First-principles data

crystal	symmetry	system	functional	result	lab value
lanthanum ruthenium silicide LaRu2Si2	I4/mmm	-	DFT-PBEsol	average volume per atom 17.4 A^3/atom	-
rutile-type SiO2	-	pressurized to 2.5 GPa	DFT-PBEsol	average volume per atom 7.8 A^3/atom	SiO2 (P42/mnm) at ambient pressure: volume 7.75 Å³/atom (diffraction)
α-NiS	P63/mmc	pressurized to 10 GPa	DFT-PBEsol	average volume per atom 12.1 A^3/atom	NiS (P63/mmc) at ambient pressure: volume 13.60 Å³/atom (diffraction)
Pd	Fm-3m	(001) in-plane biaxial strain of +2.25%, no out-of-plane cell relaxation	DFT-PBEsol	e-ph resistivity at 300 K (I ∥ ab) 9.969 μΩ·cm; e-ph resistivity at 300 K (I ∥ c) 10.28 μΩ·cm; electron-phonon interaction constant lambda 0.380; mean free path le of conduction electrons at 300 K 6.523 nm	unstrained Pd (Fm-3m): resistivity 10.73 μΩ cm (polycrystal, 298 K), resistivity 10.8 μΩ cm (293 K)